LDA run on MoPt2 (Immm, no. 71) finished: spin-fluctuation repulsion μs = 0.09
r2SCAN run on Y3GaGe (Pnma, no. 62) finished: net magnetic moment μ = 0.1 μ_B/atom
r²SCAN+U+rVV10 fit to orders run on Fe3Cl8 (P3_121, no. 152), transition: Néel finished: Weiss temperature θ from a fit to spin-configuration energies = -45 K
r2SCAN run on gold dioxide (P2/m, no. 10) finished: formation enthalpy = 0.1 eV/atom
r²SCAN+U run on orthorhombic neodymium ferrite finished: formation enthalpy = -2.8 eV/atom [experimental value: formation enthalpy = -1358 kJ/mol (298.15 K, solid-state electrochemical cells and DSC)]
r²SCAN+rVV10 run on Cs2SrBr2Cl2 (I2_12_12_1, no. 24) finished: ρ_calc = 3.84 g/cm³, E_hull (compound itself excluded from the hull) = 87 meV per atom, atomization energy per atom = 3.65 eV/atom
r²SCAN+U+rVV10 run on LiNiWCl6 (P222_1, no. 17) finished: formation enthalpy = -1.2 eV/atom
the free ion's multiplets run on SmAg2Ge2 (I4/mmm) finished: effective magnetic moment of the free f ion at 300 K = 1.6 μB
r2SCAN run on K2HfS3 (Pnma, no. 62) finished: formation enthalpy = -1.7 eV/atom
DD-RSH-CAM run on lithium beryllium phosphate (I-4, no. 82) finished: computed bandgap = 11.5 eV
r2SCAN run on CoOs3As8 (P2/m, no. 10) finished: V/N = 17 Å³/atom
r2SCAN run on La2Ti2Sb2O3 (I4/mmm, no. 139) finished: formation enthalpy = -2.5 eV/atom
PBE run on GdScO3 (Pnma) finished: V/N = 13 Å³/atom [experimental value: volume = 12.47 Å³/atom (diffraction)]
r²SCAN+rVV10 run on Ba2AgBSe4 (Fddd) finished: ρ_calc = 5.45 g/cm³, E_hull (compound itself excluded from the hull) = 109 meV per atom, atomization energy per atom = 4.31 eV/atom
r²SCAN+rVV10 run on RbVBr3 (P6_3/mmc, no. 194) finished: V/N = 29 Å³/atom [experimental value: volume = 29.85 Å³/atom (diffraction)]
r²SCAN+U run on MnPa2O6 (P-3m1) finished: largest site-resolved magnetic moment = 4.43 μB, volume magnetization μ0M = 0.00 T, energy by which FM order is favored over the best competing order = -2 meV per magnetic atom
PBE run on ZrFe6Co4Zn (P-4m2, no. 115) finished: net magnetic moment μ = 1.6 μ_B/atom
r²SCAN+rVV10 run on Cs2NaAcI6 (R-3, no. 148) finished: V/N = 48 Å³/atom
r²SCAN+rVV10 run on Sb2C6AsF9 (Pm) finished: shear modulus μ = 30 GPa, Young's modulus (Y) = 75 GPa
r2SCAN run on Li2AuBi (Cmcm, no. 63) finished: K0 = 33 GPa
r2SCAN run on MgNiSi2 (Cmcm, no. 63) finished: V/N = 14 Å³/atom
r²SCAN+D4, harmonic run on vanadium trifluoride oxide (Imm2, no. 44) finished: lowest optical phonon frequency ω_opt(Γ) in r2SCAN (< 0 if imaginary) = 66 cm⁻¹, max. phonon frequency at q = 0 (r2SCAN, without NAC) = 1070 cm⁻¹, r2SCAN frequency of the softest cell-doubling mode (imaginary shown as negative) = 41 cm⁻¹, largest imaginary phonon frequency (r2SCAN, given as negative, 0 if none) = 0 cm⁻¹, upper limit of the r2SCAN phonon spectrum = 1136 cm⁻¹, average phonon frequency (r2SCAN) = 358 cm⁻¹
PBE run on eta-Fe5Si3 finished: V/N = 11 Å³/atom [experimental value: volume = 11.58 Å³/atom (diffraction)]
PBEsol, fully quasi-harmonic run on CaRuGe (P4/nmm, no. 129) finished: average linear CTE at 300 K from full quasi-harmonic PBEsol calculations = 9.7 10⁻⁶/K